{"compound": "C19H15N3OS", "space_group": "P21", "method": "HSE06", "calculated least direct gap [eV]": 3.38, "calculated band gap with spin-orbit coupling [eV]": 3.38}
{"compound": "monoclinic Tl2TeF", "space_group": "C2/m, #12", "method": "HSE06", "calculated least direct gap [eV]": 1.86, "calculated band gap with spin-orbit coupling [eV]": 1.33, "calculated least direct gap with spin-orbit coupling [eV]": 1.58}
{"compound": "rhombohedral MnSc3Se6", "space_group": "R-3, #148", "method": "HSE06", "calculated least direct gap [eV]": 0.53}
{"compound": "monoclinic NaLiScF5", "space_group": "C2/c, #15", "method": "HSE06", "calculated least direct gap [eV]": 9.13, "calculated band gap with spin-orbit coupling [eV]": 9.13}
{"compound": "orthorhombic KGdBeSe3", "space_group": "Cmcm, #63", "method": "HSE06", "calculated least direct gap [eV]": 3.03}
{"compound": "rhombohedral ZnMnIn2O6", "space_group": "R3, #146", "method": "HSE06", "calculated least direct gap [eV]": 3.49}
{"compound": "monoclinic Sr2NiF8", "space_group": "C2/m, #12", "method": "HSE06", "calculated least direct gap [eV]": 3.14, "calculated band gap with spin-orbit coupling [eV]": 3.14}
{"compound": "monoclinic C7H15N3O5", "space_group": "P2_1, #4", "method": "HSE06", "calculated least direct gap [eV]": 6.64, "calculated band gap with spin-orbit coupling [eV]": 6.64}
{"compound": "BaNi(CO3)2", "space_group": "R-3m", "method": "HSE06", "calculated least direct gap [eV]": 5.06}
{"compound": "C10H4N4S4", "space_group": "P21/c", "method": "HSE06", "calculated least direct gap [eV]": 2.21, "calculated band gap with spin-orbit coupling [eV]": 2.21, "measured": "optical gap 2.61 eV (powder, diffuse reflectance)"}
{"compound": "bayerite aluminum hydroxide", "method": "HSE06", "calculated least direct gap [eV]": 7.59, "calculated band gap with spin-orbit coupling [eV]": 7.59}
{"compound": "triclinic Sc(NH3)Br3", "space_group": "P-1, #2", "method": "r2SCAN+rVV10", "calculated least direct gap [eV]": 3.37}